1. LaScAl2O6 in No. 155: PBE computed smallest direct gap 3.772 eV
2. Si6Ge5Sn in No. 8, +3% shear strain between [010] and [100]: GFN1-xTB (tight binding) (remark: doubtful: the gap is so narrow that the bands may be crossed or inverted) computed smallest direct gap 0.146 eV
3. SnPtS2Se2 in No. 156, +1.12% shear strain between [11-20] and [0001]: HSE06 computed smallest direct gap 1.592 eV
4. AlSe in No. 12: GW (G0W0@PBE) computed smallest direct gap 3.185 eV
5. Sr2Br3I in No. 187: HSE06@PBE computed smallest direct gap 4.184 eV
6. Au2ZnSiS4 in No. 121, at 6 GPa: HSE06@PBE computed smallest direct gap 1.532 eV
7. PbAl2ZrO6 in No. 121: PBEsol computed smallest direct gap 2.876 eV
8. SnGe7Se8 in No. 8, +1.6% biaxial strain in the (001) plane: PBE0@PBE computed smallest direct gap 2.338 eV
9. ZnCdSeTe in Pmm2, +2% uniaxial strain along [010], other dimensions held: HSEsol computed smallest direct gap 1.351 eV
10. zinc-blende SiGe: GW (G0W0@PBE) computed smallest direct gap 2.488 eV
11. vacancy-ordered double perovskite Rb2SnBr6 in Fm-3m, +1% biaxial strain in the (110) plane: GW (G0W0@PBE) computed smallest direct gap 3.321 eV
12. BiAlO3 in R3m, +1.2% biaxial strain in the (0001) plane: HSE06@PBE computed smallest direct gap 4.147 eV
13. Sc2TaNbO8 in No. 3, -2.4% uniaxial strain along [100]: HSE06 computed smallest direct gap 5.211 eV
14. Sc3InO6 in No. 146, -3.6% uniaxial strain along [0001]: mBJ computed smallest direct gap 5.486 eV
15. Sc4SeTe5 in No. 166: optB88-vdW computed smallest direct gap 0.884 eV
16. wurtzite GaN in P63mc, +2.4% biaxial strain in the (11-20) plane, other dimensions held: GW (G0W0@PBE) computed smallest direct gap 2.308 eV [experimental value: unstrained GaN (wurtzite, P63mc): band gap 3.4 eV (optical)]